Within LMBJ, I substituting for S (site 1 of 2) in Zn5S2SeTe2 (Cm) (1 in 6) is found to have a computed largest energy gap near the Fermi level of 2.226 eV and a computed energy gap between occupied and unoccupied states of 0.000 eV. Within GGA-PBEsol, Cl2I4Rb2Zr(001) surface (No. 12) (12.8-Å-thick slab) is found to have an electron affinity χ of 3.62 eV. Within OFR2, a neutral Te vacancy (site 4 of 4) in ZrPtSe2Te2 (P3m1) (36-atom cell) (remark: doubtful) is found to have a mean density of states in a window of roughly ±0.4 eV centred on EF of 0.322 states/eV per atom. The point defect Sb_Pd in GePdTi (No. 189) (1/9 substitution) was studied in GGA-PBEsol, where its mean density of states in a window of roughly ±0.4 eV centred on EF equals 0.691 states/eV per atom. The (11-20) surface of RbNaTlBi (R3m) (7.9 Å film) was studied in TM, where its E_vac − E_VBM equals 3.03 eV. ordered Mg0.5Zn0.5O (No. 122) (+0.75% biaxial strain in the (001) plane) was studied in DFT-LDA, where its computed largest energy gap near the Fermi level equals 1.935 eV and its computed energy gap between occupied and unoccupied states equals 1.935 eV. Experiment gives Mg0.5Zn0.5O (alloy, P63mc) a band gap of 4.5 eV (film). Within mTASK, titanium orthosilicate (No. 186) (remark: doubtful) is found to have a hole eff. mass (directional harmonic avg.) of 1.821 m0. The point defect C_N (6-fold site) in LaN2OTa (No. 26) (1/16 substitution) was studied in HSE12s, where its computed largest energy gap near the Fermi level equals 1.303 eV, its computed energy gap between occupied and unoccupied states equals 1.303 eV, its net μ_spin per cell equals 1 Bohr magnetons and its maximum local spin moment equals 0.406 Bohr magnetons. When undoped LaN2OTa (perovskite) is measured, the optical gap is 2.0 eV (powder, 298 K, diffuse reflectance onset). Within PBEsol+DMFT, Nb substituting for Ti in BaSrTiSe4 (P21/m) (1 in 4) is found to have a largest lasting magnetic moment of any d shell in the paramagnetic regime of 0.879 Bohr magnetons and a max. instantaneous d moment of 1.762 Bohr magnetons. Within r²SCAN, Mn3Sn(10-10) surface (No. 194) (4.6-Å-thick slab) (remark: doubtful) is found to have a workfunction of 4.20 eV. Within DFT-LDA, the point defect Ga_Si in CMo2Si2Y (No. 123) (1/16 substitution) (remark: doubtful: it includes the strain energy of another functional's geometry) is found to have a substitution energy E_sub of 0.28 eV. Within HSE, the (100) surface of YPt5Al2 (I4/mmm) (8.1 Å film) is found to have a workfunction of 4.42 eV.